Simulation summary

PBEsol predicts that Pt8Co2ZnHg in I4/mmm has a total magnetic moment per atom of 0.45 μ_B/atom. r2SCAN+D3(BJ)-ATM predicts that trigonal Sc6O in P-31m, No. 162 has a volume of 20.7 Å³ per atom. r2SCAN+D3(BJ) predicts that Ca3Si5 in P-62m has an electronic DOS in a window of about ±0.2 eV centered on the Fermi energy of 0.349 states/eV per atom. TASK predicts that cubic CdZnSc4O8 in F-43m, No. 216 has a me* of 0.48 m0. rev-vdW-DF2 gives rhombohedral BaPdInSn in R3m, No. 160 an electronic DOS in a window of about ±0.2 eV centered on the Fermi energy of 0.524 states/eV per atom and a mean carrier speed at the Fermi energy of 5.285 10⁵ m/s. PET-OMat-S (machine-learned potential) predicts that orthorhombic BaMgS2 in Cmcm, No. 63 has a lowest optical-branch frequency at the BZ center (negative for an imaginary mode) of -41.61 cm^-1. HSE03 gives MnP-type NiSi in Pnma (+2% biaxial strain in the (100) plane) a calculated band gap of 0.00 eV. When unstrained NiSi (Pnma) is measured, the band gap is 0 eV (metallic, no gap). r2SCAN gives tetragonal SrCuO2 in P4/mmm, No. 123 (in the SrAgO2 lattice) an average nearest-neighbor distance ⟨dNN⟩ of 2.249 angstrom and an average distance from the Cu site to its 4 nearest neighbors of 2.101 angstrom. vdW-DF-cx predicts that tetragonal MgGa2SnN4 in I-42m, No. 121 (remark: doubtful: it includes the strain energy of another functional's geometry) has a formation energy of -0.62 eV atom⁻¹. r2SCAN predicts that cubic TaGe in P213, No. 198 has a room-temperature resistivity of 20.3 μΩ-cm. r2SCAN gives hexagonal Y2AgAuTe in P-6m2, No. 187 (at 1.5 gigapascals) a lowest optical-branch frequency at the BZ center (negative for an imaginary mode) of 46.40 cm^-1. HSE06 gives tetragonal V3Al in P4/mmm, No. 123 an electronic DOS in a window of about ±0.2 eV centered on the Fermi energy of 0.541 states/eV per atom and a mean carrier speed at the Fermi energy of 3.141 10⁵ m/s. HSE06 gives Co4HfV3 in Im-3m a calculated band gap of 0.00 eV. vdW-DF-cx gives monoclinic ScInSb2Se6 in Pm, No. 6 (remark: doubtful: it includes the strain energy of another functional's geometry) a ΔH_mix relative to ScSbSe3 (P21/m) and InSbSe3 (P21/m) of 5.839 meV atom⁻¹. MACE-MPA-0 (machine-learned potential) gives tetragonal NiLiZn5 in P4/mmm, No. 123 a bulk modulus of 74 GPa. HSE06 gives orthorhombic Cd2HgMgS4 in Pmm2, No. 25 a calculated band gap of 1.96 eV. TASK predicts that trigonal K2TeO3 in P321, No. 150 has a directional harmonic mean hole mass ⟨1/mh*⟩⁻¹ of 3.507 m0. AM05 predicts that orthorhombic Cs2RbKH4 in Cmmm, No. 65 has a volume of 29.5 Å³ per atom. PBEsol predicts that monoclinic Sr2Nb2O7 in C2/m, No. 12 (remark: without LO-TO splitting) has a top zone-centre optical mode of 855 cm^-1. When Sr2Nb2O7 (Cmc21) is measured, the highest zone-centre phonon is 864.9 cm⁻¹ (300 K, Raman scattering). AM05 predicts that rhombohedral SrBaSSe in R3m, No. 160 has a volume of 31.4 Å³ per atom. HSE06 gives tetragonal Li2AgSO4F in P-42m, No. 111 (remark: doubtful: the cell and its end members may not have kept one structure) a ΔH_mix relative to Ag3SO4F (P-43m) and Li3SO4F (P-43m) of 53.20 meV atom⁻¹. rVV10 predicts that monoclinic Hg3SbAs2P3 in Cm, No. 8 has a volume of 27.3 Å³ per atom. r2SCANh gives rhombohedral BaSiF6 in R-3m, No. 166 a calculated minimum direct energy gap of 9.750 eV. PET-OMAD-S (machine-learned potential) predicts that InAl5N6 in P31m has a G_VRH of 103.5 GPa, a Hill Young's modulus EH of 261.9 GPa, a C11 of 338.1 GPa, a C12 of 125.3 GPa, a C13 of 102.4 GPa and a C33 of 336.9 GPa.